TmPdGa2 (Cmcm): theory against experiment

### Volume
| source | value | notes |
|---|---|---|
| experiment | 17.85 Å³/atom | diffraction |
| PBE | 18.3 Å³/atom | calculated |
| r2SCAN | 17.79 Å³/atom | calculated |